Computed values

Crystal  Space group  Case  measured  Theory  Volume [Å³/atom]
Gd1.75Y0.25O3  Ia-3  disordered solid solution  -  r2SCAN  15.6
ErAgSe2  P212121  -  volume = 24.69 Å³/atom (diffraction)  r2SCAN  24.3
CaMg0.75Fe0.25Si2O6  C2/c  disordered solid solution  -  r2SCAN+U  11.1
Ti3Te2Se2  C2/m  disordered solid solution  -  r2SCAN+rVV10  22.3
Lu1.25La0.75O3  Ia-3  disordered solid solution  -  r2SCAN  15.4
Zr0.767Ti0.233S3  P21/m  disordered solid solution  -  r2SCAN+rVV10  20.4
SmAgAs2  P4/nmm  -  -  r2SCAN  21.1
TiS (titanium monosulfide)  P-6m2  -  TiS (R-3m): volume = 14.86 Å³/atom (diffraction)  r2SCAN  14.8